Calculated properties

hybrid DFT (HSE06) predicts that β-sodium disulfide has an atomic volume of 22.2 Å³/atom. Experiment gives NaS (R-3m) a volume of 26.23 Å³/atom (diffraction). DFT (r2SCAN) gives Co2FeIn (space group Immm) an atomic volume of 13.1 Å³/atom. In the lab, Co2FeIn (Fm-3m) shows a volume of 11.67 Å³/atom (diffraction).